DFT results

compound  symmetry  system  theory  remark  result  experimental value
CsCl-type zirconium cobalt  -  -  r²SCAN+D3  -  energy of formation -0.32 eV per atom  formation enthalpy -71.6 kJ/mol (298 K, direct synthesis calorimetry)
bismuthinite (Bi2S3)  Pnma  -  PET-OMat (a learned potential that was trained on PBE), at its own relaxed structure and not DFT's  -  energy of formation -0.33 eV per atom  formation enthalpy -143.1 kJ/mol (298 K, tabulated standard enthalpy of formation)
B35 iron monogermanide  -  -  GGA-PBE  -  lattice constant a 4.960 Å; lattice constant c 4.057 Å  a = 4.995, c = 4.053 Å (hexagonal B35 (CoSn-type) kagome, undistorted 1x1x1, single crystal, 300 K, single-crystal X-ray diffraction)
Cs2AgInCl6 double perovskite  Fm-3m  -  vdW-DF3-opt2  -  lattice constant a 10.433 Å  a = 10.47 Å (cubic double perovskite (elpasolite), 300 K, powder XRD)
hexagonal close-packed rhenium  -  -  revPBE  -  longitudinal speed of sound 5.35 km/s; transverse speed of sound 2.88 km/s; Debye temperature 387 K  longitudinal speed of sound 5.33 km/s (ultrasonic), transverse speed of sound 2.89 km/s (polycrystal), Debye temperature 421 K (hcp, from elastic constants)
Ba6Al4(B6O13)(B6O14)(BO3)2  P-1  -  r²SCANh  -  lattice constant a 7.012 Å; lattice constant b 13.905 Å; lattice constant c 14.727 Å; cell angle α 86.65 degrees; cell angle β 89.00 degrees; cell angle γ 83.51 degrees  -
Cu₂ZnSnS₄ (copper zinc tin sulphide)  I-4  structure from r2SCAN relaxation  r²SCANh  -  calculated least direct gap 1.13 eV  -
KEuGeS4  P21  -  r²SCAN  without LO-TO splitting  top optical phonon 405 cm⁻¹  -
YFe₃  R-3m  -  LAK  -  energy of formation 0.06 eV per atom  -
LiBaF₃ (barium lithium fluoride)  Pm-3m  -  r²SCANh  -  energy of formation -3.83 eV per atom  -
rhombohedral bismuth(III) iodide  -  -  r²SCANh  -  energy of formation -0.54 eV per atom  formation enthalpy -150 kJ/mol (at 298 K)
triphylite (lithium iron(II) phosphate)  -  -  DFT-LDA  -  spin moment of Fe 3.22 μB  ordered moment 4.09 μB (for Fe)
rock-salt NbC  Fm-3m  -  optB86b-vdW  the same as its TO mode, since it is a metal in this method  LO phonon at Γ 530 cm⁻¹  -
PrH₂ (praseodymium dihydride)  Fm-3m  -  r²SCAN  -  lattice constant a 5.557 Å  a = 5.518 Å (β (fluorite), 300 K)
gahnite (zinc aluminate)  -  -  r²SCAN0  -  calculated band gap 7.34 eV  -
cementite-type Pd₃Si  -  -  HSE  -  energy of formation -0.74 eV per atom  formation enthalpy -253 kJ/mol (298 K)
cerussite (lead(II) carbonate)  -  -  revTPSS  -  volume 13.6 Å³ per atom  volume 13.54 Å³/atom (diffraction)
2D layered perovskite caesium antimony iodide  -  -  HSEsol  -  energy of formation -0.98 eV per atom  -
TlAgTe₂  I-4m2  -  PBE0  -  lattice constant a 3.521 Å; lattice constant c 18.980 Å  a = 3.92, c = 15.22 Å (298 K)
BiSeI  Pnma  -  r²SCAN, corrected for spin-orbit coupling  -  energy of formation -0.40 eV per atom  formation enthalpy -27.2 kcal/mol (vapour pressure measurement)
dilithium tungstate-I  -  -  HSE06, corrected for spin-orbit coupling  -  energy of formation -2.28 eV per atom  formation enthalpy -1603.7 kJ/mol (hexagonal, 298 K)
Cs₂AgVS₄  Fddd  -  B3LYP  -  energy of formation -1.20 eV per atom  -
IrSe₂ (iridium(IV) selenide)  Pnma  -  PBE+D3  -  volume 19.5 Å³ per atom  volume 19.35 Å³/atom (diffraction)
strontianite (strontium carbonate)  -  -  HSE  -  elastic constant C33 104 GPa; elastic constant C44 35.5 GPa; elastic constant C66 25.3 GPa  -